Computed values

PBE+D3(BJ) run on MoSSe (P6_3mc) finished: bulk elastic modulus = 60 GPa
SevenNet-l3i5 (machine-learned potential) run on titanium dioxide (Fd-3m) finished: bulk elastic modulus = 88 GPa [observed: TiO2 (rutile, P42/mnm): bulk modulus = 222 GPa (K' fixed at 4, high-pressure X-ray diffraction)]
PET-OMAD-S (machine-learned potential) run on Zr2TiN3 (P2/m) finished: bulk elastic modulus = 245 GPa
SevenNet-0 (machine-learned potential) run on ScTaO4 (P21/c) finished: bulk elastic modulus = 166 GPa
SevenNet-0 (machine-learned potential) run on CuZnO2 (P3m1) finished: bulk elastic modulus = 123 GPa
DFT-PBE run on Mg3ZnO4 (R-3m) finished: bulk elastic modulus = 155 GPa
Stillinger-Weber (force field) run on Cd2HgS2Se (Imm2) finished: bulk elastic modulus = 59 GPa
EAM (force field) run on NiAg (P-6m2) finished: bulk elastic modulus = 126 GPa
SevenNet-0 (machine-learned potential) run on Ca2WTeO8 (I-4) finished: bulk elastic modulus = 69 GPa
PET-OMAD-S (machine-learned potential) run on Hf2TiIrSi4 (Pm) finished: bulk elastic modulus = 153 GPa
DFT-PBE run on CuAu-ordered Ga2SbAs finished: bulk elastic modulus = 53 GPa
MACE-MPA-0 (machine-learned potential) run on Mo9PtRuCu (P4mm) finished: bulk elastic modulus = 230 GPa
DFT (LDA) run on GeSSe (P-3m1) finished: bulk elastic modulus = 43 GPa
SevenNet-l3i5 (machine-learned potential) run on Mo2Ag2Cu (I4mm) finished: bulk elastic modulus = 175 GPa
PET-MAD-S 1.6 (machine-learned potential) run on YScInN3 (P3m1) finished: bulk elastic modulus = 173 GPa
EAM (force field) run on TiPt4Al (F-43m) finished: bulk elastic modulus = 166 GPa
MACE-MPA-0 (machine-learned potential) run on Ti4Co7Si6 (Im-3m) finished: bulk elastic modulus = 180 GPa
SevenNet-l3i5 (machine-learned potential) run on HfZr2TiN4 (C2) finished: bulk elastic modulus = 260 GPa
MACE-MPA-0 (machine-learned potential) run on Mg2TiGeS6 (R3) finished: bulk elastic modulus = 62 GPa
DFT-PBEsol run on TaSbO5 (P2/m) finished: bulk elastic modulus = 189 GPa
MACE-MPA-0 (machine-learned potential) run on CrVSe4 (Imma) finished: bulk elastic modulus = 36 GPa
SevenNet-0 (machine-learned potential) run on NbMo3 (P-1) finished: bulk elastic modulus = 236 GPa
vdW-DF run on LaAgZn (P-6m2) finished: bulk elastic modulus = 49 GPa
CHGNet 0.3.0 (machine-learned potential) run on Ba2RuTaO6 (Fm-3m) finished: bulk elastic modulus = 142 GPa
DFT-PBEsol run on Y3Sc2InSb6 (P3m1) finished: bulk elastic modulus = 65 GPa
MACE-MPA-0 (machine-learned potential) run on Cu2ZnSnO4 (P-3m1) finished: bulk elastic modulus = 114 GPa
DFT-PBEsol run on fcc Ca (Fm-3m) finished: bulk elastic modulus = 18 GPa [observed: bulk modulus = 17.16 GPa (298 K)]
PET-OMAD-S (machine-learned potential) run on cubic aluminum fluoride finished: bulk elastic modulus = 127 GPa [observed: AlF3 (R-3c): bulk modulus = 53.06 GPa (powder, 295 K, diamond-anvil X-ray diffraction)]
DFT (LDA) run on B2CTe (P3m1) finished: bulk elastic modulus = 81 GPa
DFT-PBE run on Sr2HfPbO6 (P4/mmm) finished: bulk elastic modulus = 136 GPa
GFN1-xTB (tight binding) run on HfTi3Se8 (I-42m) (remark: doubtful) finished: bulk elastic modulus = 74 GPa
DFT-PBE run on coloradoite (mercury telluride) finished: bulk elastic modulus = 34 GPa [observed: bulk modulus = 47.59 GPa]